DFT-r2SCAN predicts that CrSn2O6 [P42/mnm] (-2.4% uniaxial strain along [110]) has a volume of 11.1 Å³ per atom. HSE06+D3(BJ) gives NbW3S3Se5 [P3m1] ((0001)-plane biaxial strain: +1%) a theoretical band gap of 0.00 eV. MACE-MPA-0+D3(BJ) (machine-learned potential) gives VTe [Cmcm] ((001)-plane biaxial strain: -2%) a volume of 20.1 Å³ per atom. As measured, unstrained VTe (P63/mmc) has a volume of 20.61 Å³/atom (diffraction). r2SCAN+D3(BJ) predicts that BiIn2TiTe6 [Cm] has an energy of formation of -0.42 eV per atom. r2SCAN+rVV10 gives PtSi2O4 [P2_1/c] (-3% [100] uniaxial strain, lateral dimensions fixed) a mean distance to the nearest neighbour of 1.775 Å, a shortest distance from O to its first shell of neighbours of 1.732 Å and a longest distance from O to its first shell of neighbours of 2.187 Å. DFT-HSE06 gives Ag7Cu3 [C2/m] (4 GPa) a volume of 15.5 Å³ per atom. DFT-r2SCAN gives AgCa2AlTe4 [I-42m] a bulk modulus of 33 GPa. PBEsol+D3(BJ) predicts that 2H delafossite AgAlO2 has a mean electron mass of 0.50 electron masses. HSE06+D3(BJ) predicts that C16H30Si2 [P-1] (1.5 GPa) (remark: doubtful) has a mean electron mass of 4.10 electron masses. PET-MAD-S 1.6 (machine-learned potential) gives Ru2As3Bi [Pm] a lowest optical phonon at the zone centre (negative if imaginary) of 83.91 cm⁻¹. evGW0@r2SCAN predicts that Sc3GaAl4N8 [Cm] has a theoretical band gap of 4.64 eV. r2SCAN+D3(BJ) predicts that C6H9N5Pd [P-1] (remark: doubtful) has a hole mass (harmonic mean over directions) of 4.188 m_e.